First-principles data

| crystal | symmetry | case | method | remark | result | experiment |
|---|---|---|---|---|---|---|
| YAuSi | P63mc | (11-20) surface, 6.4 Å film | r²SCAN+D3(BJ)-ATM+SOC | doubtful | surface energy 1.73 J/m² | - |
| tetragonal Cr4 Cu1 S8 Zn1 | #119 | neutral Va_{S} (next to 3 Cr and 1 Cu), 28-atom cell | HSE06 | - | density of states within about 0.4 eV of the Fermi level 0.065 states/eV per atom; spin polarisation near the Fermi level 86.57 %; net spin moment of the cell 24 μB; largest spin moment on one atom 2.980 μB | - |
| rhombohedral Ag4 Ge1 Sb3 Te8 | #166 | neutral Ge_{Te} (next to 3 Ag and 3 Sb), 32-atom cell, from the pure elements | r²SCAN+SOC | doubtful: it includes the strain energy of another functional's geometry | formation energy 1.08 eV | - |
| tetragonal Be1 Na1 P1 | #129 | (101) surface plane, 13.0 Å film | HSE06 | - | surface energy 0.80 J/m² | - |
| tetragonal Mg2 Pt3 Ta1 | #123 | - | OFR2 | doubtful: it includes the strain energy of another functional's geometry | formation energy -0.77 eV per atom | - |
| CsCl-type CsAu | Pm-3m | - | PBEsol | - | volume 36.2 Å³ per atom | volume 38.60 Å³/atom (293 K, diffraction) |
| tetragonal Ca1 Ga2 Mg1 | #123 | Ag_{Mg}, 1 in 8 | r2SCAN | - | density of states within about 0.4 eV of the Fermi level 0.301 states/eV per atom | - |
| monoclinic Ir1 La4 Pd1 Te2 | #10 | - | vdW-DF3-opt2 | - | density of states within about 0.4 eV of the Fermi level 0.619 states/eV per atom | - |
| tetragonal Ba2 Ga3 In1 Mg4 | #115 | Tl_{In}, 1 in 4 | mBEEF | - | density of states within about 0.4 eV of the Fermi level 0.606 states/eV per atom | - |
| triclinic Mn1 Se4 Ti1 V1 | #1 | Mg_{Ti}, 1 in 4 | r2SCAN | - | calculated widest gap near the Fermi level 0.221 eV; calculated gap between filled and empty levels 0.221 eV | - |
| rhombohedral C7 Si5 Ti2 | #160 | P_{Si} (site 2 of 5), 20% P | SCAN | doubtful: the moment doesn't fit the electron count, so bands are partly filled on this k-mesh | net spin moment of the cell 0.825 μB; largest spin moment on one atom 0.474 μB | - |
| monoclinic Cu5 Ru1 Ti6 | #8 | - | HSE06 | - | density of states within about 0.4 eV of the Fermi level 0.524 states/eV per atom | - |
| orthorhombic C1 Ge3 Si3 Sn1 | #25 | - | SOGGA | - | density of states within about 0.4 eV of the Fermi level 0.156 states/eV per atom | - |
| Rh5PtAl6 | Cmmm | neutral Al vacancy (next to 6 Al, 2 Pt and 6 Rh), 36-atom cell, from the pure elements | SG4 | doubtful: it includes the strain energy of another functional's geometry | formation energy 2.46 eV | - |
| monoclinic Au8 In1 Sn2 | #12 | (100) surface plane, 7.4 Å film | HSE06 | - | density of states within about 0.2 eV of the Fermi level 0.313 states/eV per atom | - |
| rhombohedral Ca3 Co1 O6 Rh1 | #167 | neutral Va_{Co}, 44-atom cell | r²SCAN+rVV10 | - | net spin moment of the cell 14.99 μB; largest spin moment on one atom 2.937 μB | - |
| NaAuS | P63/mmc | neutral Au vacancy, 24-atom cell, from the pure elements | r2SCAN | doubtful: the cell's symmetry or starting geometry may have kept it from a lower structure | formation energy -0.37 eV | - |
| monoclinic Al2 Ga1 Se4 Te2 Tl3 | #8 | - | GW (G0W0 from HSE06) | - | calculated band gap 0.75 eV | - |
| trigonal Al6 As1 N5 | #157 | - | HSE06 | - | onset of strong absorption (10 per μm) 4.978 eV; reflectance at 589 nm 15.87 %; refractive index at 589 nm 2.324; extinction coefficient at 589 nm 0.000; refractive index at 193 nm 2.502; extinction coefficient at 193 nm 1.323 | - |
| rhombohedral Ag1 Au1 Mg1 Sr1 | #160 | (11-20) surface plane, 7.0 Å film | PET-OMAD-S (machine-learned potential) | - | surface energy 0.74 J/m² | - |
| trigonal Cd1 S6 Te2 Zn7 | #156 | neutral Zn_{i}, 48-atom cell, from the pure elements | r2SCAN | - | formation energy 2.50 eV | - |
| Ti4WCo3 | P4/mmm | (110) surface, 6.4 Å film | r2SCAN | - | work function 4.39 eV | - |
| MgZr3 | Pmmn | - | HSE06 | - | density of states within about 0.4 eV of the Fermi level 0.782 states/eV per atom | - |
| monoclinic P2 Sr1 | #14 | Sb_{P} (site 2 of 3), 1 in 24 | DD-r²SCANH | - | calculated widest gap near the Fermi level 1.557 eV; calculated gap between filled and empty levels 1.557 eV | undoped P2 Sr1 (P21/c): band gap 1.3 eV (UV-vis spectroscopy) |